Task: estimate the LDA result for the (101) surface of CuO [P42/mmc] (7.5 Å film).
Answer: density of electronic states g(E) within roughly 0.2 eV on either side of the Fermi level 0.682 states/eV per atom

Task: estimate the PBEsol result for a rutile SnO2(100) slab (7.2 Å film).
Answer: E_surf 1.30 J m-2

Task: estimate the PBEsol result for RhPtCu6 [P-6m2, no. 187].
Answer: length of lattice vector a 5.179 Å and c 4.197 Å

Task: estimate the rev-vdW-DF2 result for MnZnBr4 [P2/m, no. 10].
Answer: net magnetic moment μ 0.83 μ_B/atom

Task: estimate the PBEsol+D3 result for the (0001) surface of alpha-quartz SiO2 [P3221] (10.9 Å film).
Answer: calculated E_g^dir 3.877 eV
When bulk SiO2 (P42/mnm) is measured, the optical gap is 8.75 eV (single crystal, 290 K, optical absorption threshold).

Q: What does AM05 give for a neutral vacancy on the In sublattice (V_In) in delafossite CuInO2 [R-3m, no. 166] (28-atom cell)?
A: The total spin moment per cell is 3 μ_B and the largest single-site spin moment (m_max) is 0.258 μ_B.

Task: estimate the PBE+D3(BJ) result for a sheet of ordered NiSe0.5Te0.5 [R3m, no. 160] (3 layers).
Answer: energy of cleavage 0.81 J m-2

Task: estimate the PBEsol result for a neutral S-on-In antisite (S_In) (4-fold site) in In2CS [P3m1, no. 156] (36-atom cell).
Answer: max. displacement of host atoms 0.243 Å